First-principles data

crystal	symmetry	case	functional	remark	result	experiment
Ti5Cu3	Im-3m	-	PET-OMAD-S (machine-learned potential)	-	formation energy per atom 0.00 eV/atom	-
InAl2SeS2	C2/m	-	r2SCAN+D3(BJ)	-	formation energy per atom -0.87 eV/atom	-
Ta2AlB	P63/mmc	-	DFT (PBEsol)	-	volume 14.8 Å³/atom	-
Y3PtZn2	P-3m1	-	DFT (r2SCAN)	-	c-axis resistivity scaling figure of merit (ρ<sub>0λ</sub>) 19.06 10⁻¹⁶ Ω m²	-
Sc<sub>4</sub>Sb<sub>3</sub>Se	Cmmm, no. 65	-	r2SCAN+SOC	-	volume 24.2 Å³/atom	-
Cs<sub>2</sub>K<sub>2</sub>OAt<sub>2</sub>	I4/mmm, no. 139	-	DFT (r2SCAN)	-	density 4.362 g/cm³; average distance from each atom to its closest neighbor 3.061 Å; unit cell dimension a 5.580 Å; lattice parameter c 19.07 Å; mean K–neighbor distance (2 nearest neighbors) 2.790 Å	-
AuInGeO4	I-4	on the lattice of AgInGeO4	DFT (PBEsol)	-	DOS near E<sub>F</sub> (about ±0.2 eV) 0.430 states/eV per atom	-
fergusonite yttrium tantalate	C2/c, no. 15	under 3 GPa pressure	MACE-MPA-0 (machine-learned potential)	without LO-TO splitting	highest Γ-point phonon frequency 790 cm^-1	YTaO4 (C2/c) at ambient pressure: highest zone-centre phonon = 825 cm⁻¹ (powder, Raman at room temperature)
ordered ZnS<sub>0.8</sub>Se<sub>0.2</sub>	R3m, no. 160	-	hybrid DFT (HSE06)	-	theoretical electronic band gap 2.74 eV	-
SrSnTe2	R-3m	-	DFT (PBEsol)	-	Θ<sub>D</sub> (elastic) 205.2 K	-
HfTi2InB	P4/mmm	-	DFT (r2SCAN)	-	volume 17.2 Å³/atom	-
MgZnY	P-62m	-	WC	-	volume 22.8 Å³/atom	-